Computed values

According to GFN1-xTB (tight binding), boron nitride (Fmm2, No. 42) (-2.4% [100] uniaxial strain) has an average electron effective mass of 0.93 m_0.
According to SCAN, Rh2YSi2 (I4/mmm, No. 139) has an average DOS within approximately ±0.2 eV of the Fermi level of 0.386 states/eV per atom.
At the MACE-MPA-0 (machine-learned potential) level, SnSi3Ge4 (P-43m, No. 215) (+1% equibiaxial strain in (001)) shows a min. optical phonon freq. at Γ (imag. as negative) of 79.41 cm⁻¹.
At the SevenNet-l3i5 (machine-learned potential) level, Ru4GeC3 (R3m, No. 160) shows an average volume per atom of 13.3 A^3/atom.
At the GGA-PBEsol level, Zr3Si3N8 (C2, No. 5) shows a mean distance between the zirconium site and the 4 closest atoms of 2.091 Å.
According to PBEsol+D3(BJ), a 2D form of bismuth triselenide has a computed band gap of 0.92 eV.
At the GGA-PBEsol level, Sr6GeN2S (P4/mmm, No. 123) shows an incompressibility of 48 GPa.
According to SevenNet-0+D3(BJ) (machine-learned potential), gamma-zinc dichloride has an incompressibility of 17 GPa. Experiment gives ZnCl2 (low-pressure phase) a bulk modulus of 15.1 GPa.
At the rSCAN level, AuInTe2 (I4/mcm) shows an average DOS within approximately ±0.4 eV of the Fermi level of 0.519 states/eV per atom.
According to PET-OMat-S (machine-learned potential), a sheet of P (+1.6% uniaxial strain along a shortest lattice vector, other dimensions held) has a min. optical phonon freq. at Γ (imag. as negative) of 129.1 cm⁻¹.
At the r²SCAN level, Hf2SnBaO6 (P4/mmm, No. 123) shows an average electron effective mass of 0.65 m_0.
According to GGA-PBEsol, PbPd2Gd2 (P4/mbm, No. 127) has a mass per unit volume of 10.99 g/cm^3, a mean nearest-neighbour distance of 2.858 Å, a cell parameter a of 7.737 Å, a unit-cell edge length c of 3.707 Å and a mean distance between the gadolinium site and the 6 closest atoms of 2.951 Å. In the lab, PbPd2Gd2 (P4/mbm) shows a = 7.783, c = 3.721 Å (diffraction).
At the GGA-PBE level, TiCa2SiO6 (Fm-3m, No. 225) shows a computed lowest direct bandgap of 2.467 eV.
At the SevenNet-0 (machine-learned potential) level, Ti2WHfC4 (C2/m, No. 12) ([100], [010] shear strain component = +3.6%) shows a strain energy Es of 6.533 meV/atom and a shear stress τ of 5.469 GPa.
According to rVV10, caesium selenide (P63/mmc, No. 194) has a computed band gap of 1.79 eV.
At the GGA-PBE level, α-HGaO2 (Pnma) shows a computed band gap of 3.66 eV. In experiments on HGaO2 (α, Pnma), the optical gap is 5.27 eV (direct allowed transition, sol-gel dip-coated film on quartz, UV-VIS absorption).
At the MACE-MPA-0 (machine-learned potential) level, Ge2CO6 (C222, No. 21) shows a min. optical phonon freq. at Γ (imag. as negative) of -168.1 cm⁻¹.
According to PET-OMat-S (machine-learned potential), LiBeP (P4/nmm) has a ΔEf of -0.60 eV/atom.
According to PBE+D3(BJ), VBiTe4 (P-6m2, No. 187) has an average volume per atom of 27.1 A^3/atom.
At the GGA-PBEsol level, a 2D form of ScSbSeTe2 (+2.4% in-plane biaxial strain) shows a min. optical phonon freq. at Γ (imag. as negative) of 46.75 cm⁻¹.
According to GGA-PBE, Na2SeO (P-6m2, No. 187) (under 5 GPa) has a cell parameter a of 4.134 Å, a unit-cell edge length c of 9.287 Å, a mass per unit volume of 3.405 g/cm^3, a mean nearest-neighbour distance of 2.316 Å, a minimum first-shell coordination distance d_min of Se of 2.470 Å and a maximum first-shell Se–neighbour separation r_max of 2.809 Å.
At the MEAM (force field) level, bcc elemental iron (Im-3m, No. 229) shows an average volume per atom of 11.7 A^3/atom. In experiments on it, the volume is 11.78 Å³/atom (298 K, diffraction).
At the AM05 level, Nb2CSb MAX phase shows an average DOS within approximately ±0.2 eV of the Fermi level of 0.562 states/eV per atom.
According to MACE-MPA-0 (machine-learned potential), L12 Rh3Nb has a min. optical phonon freq. at Γ (imag. as negative) of 122.8 cm⁻¹.